Simulation summary

Formula; Space group; System; observed; Theory; Volume [Å³ per atom]
Te₈Zr₁₁; P2/m; -; -; r2SCAN+rVV10; 24
F₄Hf; C2/m; -; F4Hf (C2/c): volume = 11.89 Å³/atom (diffraction); r2SCAN+rVV10; 12
Pd4Pb; I4/m; -; -; r²SCAN; 16
MgMoO₃; P1̄; -; -; r²SCAN; 11
CsPt₅Tl₂W; P4/mmm; -; -; r2SCAN+rVV10; 23
CuIrO2; R-3m; -; -; r²SCAN; 12
K2TeCl6; P21/c; -; K2TeCl6 (Fm-3m): volume = 28.96 Å³/atom (diffraction); r2SCAN+rVV10; 28
Ce2N2Te; I4/mmm; -; -; r2SCAN+rVV10; 20
AgMg2InTe4; Pmn21; -; -; r²SCAN; 34
half-Heusler PtSbSc; F4̄3m; -; -; r²SCAN; 21
K₂PdTe₂; Immm; -; -; r2SCAN+rVV10; 32
BaGa₂SiTe₆; I222; -; -; r2SCAN+rVV10; 35
Al₆HRe; Cmcm; no spin; -; r²SCAN; 14
Cs₂Cu₇Se₆; R32; -; -; r²SCAN; 22
CaScSi; I4/mmm; -; -; r²SCAN; 24
Cs₂PbPt₂; Immm; -; -; GGA-PBE; 34
ErPd₂Si₂; I4/mmm; -; volume = 16.34 Å³/atom (diffraction); r²SCAN; 17
Pt₃U; I4/mmm; -; Pt3U (P63/mmc): volume = 17.62 Å³/atom (diffraction); r²SCAN; 18
B₆Co₁₁Ni₁₂; Fm3̄m; -; -; r²SCAN; 10
N₃Th₂V; Immm; -; -; r²SCAN; 15
HgTe₄Th; P4/nbm; -; -; r2SCAN+rVV10; 36
CsP₂Ru₂; P4/mmm; -; -; r2SCAN+rVV10; 22
PuRh; Cmcm; -; -; r²SCAN; 21
Y2MgGa2; P4/mbm; -; -; r²SCAN; 23
NaPtAs; I41md; -; -; r²SCAN; 21
CsPt; P4/mmm; no spin; -; GGA-PBE; 39
Rb3CaH5; P4/mmm; -; -; r²SCAN; 23
Na₂S₃Sn; C2/m; -; -; r²SCAN; 21
Cs2YbCl4; I4/mmm; -; -; r2SCAN+rVV10; 35
BSe; R3m; -; -; r2SCAN+D4; 16
TlCu3Se2; C2/m; -; -; r²SCAN; 20
BReSiW; Cmcm; -; -; r²SCAN; 12